With GFN1-xTB (tight binding), we obtain for CuAg<sub>3</sub>Br<sub>4</sub> (R-3m) (remark: doubtful) a directionally averaged hole effective mass (harmonic mean) of 3.022 m_0.

Calculations on MnNaF<sub>4</sub> (P2<sub>1</sub>/c) with PBE+U yield a heat of formation of -2.92 eV atom⁻¹.

With rev-vdW-DF2, we obtain for Sn2AsBr (#31) (-1% biaxial strain parallel to (010)) a strain energy E<sub>s</sub> of 1.074 meV/atom and a ⟨σ<sub>∥</sub>⟩ (tension positive) of -0.554 GPa.

With r2SCAN meta-GGA, we obtain for Rb5NaSe3 (P-62m) a volume per atom of 41.0 Å³/atom.

Calculations on TaSi<sub>2</sub>C<sub>3</sub> (P3m1) with PET-MAD-S 1.6 (machine-learned potential) yield a heat of formation of -0.17 eV atom⁻¹.

Calculations on Sc6InAlN8 (Pmmm) with r2SCAN meta-GGA (remark: doubtful: it includes the strain energy of another functional's geometry) yield a heat of formation of -1.77 eV atom⁻¹.

When Co2KSe2 (I4/mmm) at ambient pressure is measured, a = 3.867 Å (powder, Rietveld refinement). Calculations on Co<sub>2</sub>KSe<sub>2</sub> (I4/mmm) (at 1.5 GPa) with DFT (PBE) yield a unit-cell parameter a of 3.865 Å, a lattice constant c of 13.05 Å, a crystallographic density D<sub>x</sub> of 5.367 g cm⁻³ and a mean nearest-neighbor separation of 2.542 Å.

Measurements on Al2SiO5 (P-1) find a volume of 9.14 Å³/atom (diffraction). With SevenNet-l3i5 (machine-learned potential), we obtain for Al<sub>2</sub>SiO<sub>5</sub> (Cmcm) a volume per atom of 9.5 Å³/atom.

Calculations on cubic perovskite lead titanate with vdW-DF-C09 yield a calculated energy gap of 1.64 eV.

Calculations on Hf<sub>2</sub>Pb<sub>3</sub>C<sub>3</sub>Sn<sub>2</sub> (R3m) with PET-OMAD-S (machine-learned potential) yield a volume per atom of 20.8 Å³/atom.

In the lab, NbN (Fm-3m) shows a = 4.392 Å (NaCl type) and a density of 8.43 g/cm³ (B1 (NaCl)). With DFT (PBEsol), we obtain for delta-niobium nitride a unit-cell parameter a of 4.371 Å, a crystallographic density D<sub>x</sub> of 8.501 g cm⁻³, a mean nearest-neighbor separation of 2.186 Å, a smallest first-neighbour distance of nitrogen of 2.186 Å and a maximum distance from N to its first-shell neighbors of 2.186 Å.

Calculations on SnSc<sub>2</sub>SrO<sub>6</sub> (R32) with DFT (PBE) yield a crystallographic density D<sub>x</sub> of 4.885 g cm⁻³, a mean nearest-neighbor separation of 2.052 Å, a unit-cell parameter a of 5.682 Å, a lattice constant c of 14.30 Å and a mean distance between the tin site and the 3 closest atoms of 2.005 Å.

Calculations on NbVCP (R3m) with PET-OMAD-S (machine-learned potential) yield a frequency of the lowest Γ-point optical mode (negative values denote imaginary frequencies) of 207.8 cm^-1.

With DFT (PBEsol), we obtain for Mn<sub>4</sub>Li<sub>4</sub>PAs<sub>3</sub> (Amm2) an average DOS within approximately ±0.4 eV of the Fermi level of 0.478 states/eV per atom, a spin polarisation of the electronic states near the Fermi level of 0.21 % and a maximum site-projected spin moment of 1.667 Bohr magnetons.

Calculations on TiSi<sub>3</sub>C<sub>3</sub>Sn (P3m1) with DFT (PBEsol) yield an average DOS within approximately ±0.2 eV of the Fermi level of 0.364 states/eV per atom, a spin polarisation of the electronic states near the Fermi level of 33.88 % and a maximum site-projected spin moment of 0.334 Bohr magnetons.

Calculations on gallium phosphide (Fm-3m) (on the lattice of InP) with optB88-vdW yield an average DOS within approximately ±0.2 eV of the Fermi level of 0.742 states/eV per atom and a mean magnitude of the group velocity on the Fermi surface of 7.021 10⁵ m/s.